DFT results

| Crystal | Symmetry | Case | Functional | Result | measured |
|---|---|---|---|---|---|
| ScB3N4 | #44 | - | r²SCAN+D3(BJ) | calculated density 2.631 g/cm^3; nearest-neighbor distance averaged over all atoms 1.517 Å; cell parameter a 2.649 Å; unit cell dimension b 12.49 Å; lattice parameter c 5.092 Å; average Sc-site bond length (3 nearest neighbors) 1.843 Å | - |
| hexagonal Li3P | - | - | DFT (PBE) | calculated density 1.470 g/cm^3; nearest-neighbor distance averaged over all atoms 2.475 Å; cell parameter a 4.228 Å; lattice parameter c 7.555 Å; average P-site bond length (11 nearest neighbors) 2.622 Å | density = 1.43 g/cm³ (hexagonal), a = 4.229, c = 7.557 Å (167 K, diffraction) |
| InB5N5P | #156 | - | r²SCAN+D3(BJ) | calculated density 3.807 g/cm^3; nearest-neighbor distance averaged over all atoms 1.649 Å; cell parameter a 2.639 Å; lattice parameter c 19.51 Å; average In-site bond length (3 nearest neighbors) 2.216 Å | - |
| MoO3-II | P21/m | - | rev-vdW-DF2 | calculated density 4.683 g/cm^3; nearest-neighbor distance averaged over all atoms 1.770 Å; cell parameter a 3.902 Å; unit cell dimension b 3.703 Å; lattice parameter c 7.263 Å; conventional unit-cell parameter β 103.4 deg | a = 3.954, b = 3.687, c = 7.095 Å (on the paper's own axes); MoO3 (molybdite, Pnma): density = 4.72 g/cm³ |
| Ba2AgSb | #225 | +3% biaxial strain in the (001) plane | DFT (PBEsol) | calculated density 5.810 g/cm^3; nearest-neighbor distance averaged over all atoms 3.606 Å; smallest first-neighbour distance of antimony 3.606 Å; maximum first-shell Sb–neighbour separation r_max 3.606 Å; strain along the (001) plane normal -1.757 % | - |
| TaVSe5 | P2/m | - | DFT (PBEsol) | calculated density 5.526 g/cm^3; nearest-neighbor distance averaged over all atoms 2.427 Å; cell parameter a 4.939 Å; unit cell dimension b 4.854 Å; lattice parameter c 15.71 Å; conventional unit-cell parameter β 90.04 deg | - |
| MgPb | #166 | - | DFT (PBE) | calculated density 7.135 g/cm^3; nearest-neighbor distance averaged over all atoms 3.199 Å; cell parameter a 3.563 Å; lattice parameter c 14.70 Å; average Mg-site bond length (12 nearest neighbors) 3.381 Å | - |
| wurtzite AlP | #186 | - | DFT (PBEsol) | calculated density 2.352 g/cm^3; nearest-neighbor distance averaged over all atoms 2.366 Å; cell parameter a 3.861 Å; lattice parameter c 6.339 Å; average P-site bond length (4 nearest neighbors) 2.369 Å | AlP (zincblende, F-43m): density = 2.401 g/cm³ |